{"compound": "LaPdZn2Si", "space_group": "Imm2", "method": "r2SCAN+SOC", "volume [Å³ per atom]": 18.8}
{"compound": "TlNbO₄", "space_group": "P2/c", "method": "r2SCAN+D3(BJ)", "volume [Å³ per atom]": 12.7}
{"compound": "BiSbSeTe2", "space_group": "P2/m", "method": "r2SCAN+rVV10", "volume [Å³ per atom]": 32.0}
{"compound": "WPtRu", "space_group": "P4/nmm", "method": "DFT-PBEsol", "volume [Å³ per atom]": 14.7}
{"compound": "In₂Ga₃AsP₄", "space_group": "R3m", "method": "DFT-r2SCAN", "volume [Å³ per atom]": 22.9}
{"compound": "NaSbSe3", "space_group": "C2/m", "method": "DFT-r2SCAN", "volume [Å³ per atom]": 30.2}
{"compound": "SrGaScS4", "space_group": "P4/nbm", "method": "MACE-MPA-0 (machine-learned potential)", "volume [Å³ per atom]": 25.7}
{"compound": "Ti₂Sn₃S₇Se₃", "space_group": "P3m1", "method": "r2SCAN+D3(BJ)", "volume [Å³ per atom]": 22.4}
{"compound": "PdNiTe₄", "space_group": "P2/m", "method": "rVV10", "volume [Å³ per atom]": 25.1}
{"compound": "Sr₂SSe", "space_group": "P4/mmm", "system": "(110)-plane biaxial strain: -2.25%", "method": "optB86b-vdW", "volume [Å³ per atom]": 27.6}
{"compound": "Li₂KI₃", "space_group": "P4̄m2", "system": "4 GPa", "method": "DFT-PBEsol", "volume [Å³ per atom]": 28.3}
{"compound": "Cd₄Zn₃S₆Se", "space_group": "R3m", "system": "2 GPa", "method": "DFT-r2SCAN", "volume [Å³ per atom]": 22.6}
{"compound": "Ta₂VMo₃", "space_group": "P4/mmm", "method": "PET-OMat-S (machine-learned potential)", "volume [Å³ per atom]": 16.1}
{"compound": "LiZn₂AlSe₄", "space_group": "I4̄2m", "method": "DFT-HSE06", "volume [Å³ per atom]": 23.1}
{"compound": "BaAl₂Te₄", "space_group": "I422", "method": "DFT-HSE06", "volume [Å³ per atom]": 35.7, "measured": "BaAl2Te4 (P4/nbm): volume 34.77 Å³/atom (diffraction)"}
{"compound": "Ga6N2P2BiSb", "space_group": "P1", "method": "DFT-PBEsol", "volume [Å³ per atom]": 19.2}